First-principles data

Task: estimate the r2SCAN result for KSn2F5 (P3).
Answer: volume 18.5 Å³/atom

Task: estimate the r2SCAN result for CrFeP₂ (P6₃/mmc, no. 194).
Answer: volume 12.3 Å³/atom

Task: estimate the r2SCAN result for Zr₄Al₃Ge (Pmm2, no. 25).
Answer: volume 19.6 Å³/atom

Task: estimate the r2SCAN result for ZrNb (Pm-3m).
Answer: volume 20.7 Å³/atom

Q: What does r2SCAN give for CaScRh₂ (Fm-3m, no. 225)?
A: The volume is 17.8 Å³/atom.

Q: What does PBE give for CsBa₄Pt₅ (Cmcm, no. 63)?
A: The volume is 32.2 Å³/atom.

Q: What does vdW-DF3-opt2 give for Sc₂PCl₂ (R-3m, no. 166)?
A: The volume is 20.8 Å³/atom.

Task: estimate the PBEsol result for LiMgHfPd (P4/nmm).
Answer: volume 18.5 Å³/atom

Task: estimate the r2SCAN result for PrPt (Pnma).
Answer: volume 24.5 Å³/atom

Q: What does r2SCAN+rVV10 give for CsHf₃H₄Te₂ (P4/mmm, no. 123)?
A: The volume is 17.1 Å³/atom.

Q: What does r2SCAN+rVV10 give for LaBi₂ (I4/mmm, no. 139)?
A: The volume is 37.0 Å³/atom.

Task: estimate the r2SCAN result for PbTaF₇ (C2/c, no. 15).
Answer: volume 17.5 Å³/atom

Q: What does r2SCAN+rVV10 give for SrCu₂SiSe₄ (Ama2, no. 40)?
A: The volume is 22.9 Å³/atom.

When Na2ZrF6 (P21/c) is measured, the volume is 13.34 Å³/atom (diffraction).
Q: What does r2SCAN give for Na₂ZrF₆ (P-1, no. 2)?
A: The volume is 13.3 Å³/atom.

Task: estimate the r2SCAN+rVV10 result for In₂SiSe₃ (P-1, no. 2).
Answer: volume 27.6 Å³/atom

Q: What does r2SCAN+rVV10 give for LiBa₂LuSi₂ (Pccm, no. 49)?
A: The volume is 29.4 Å³/atom.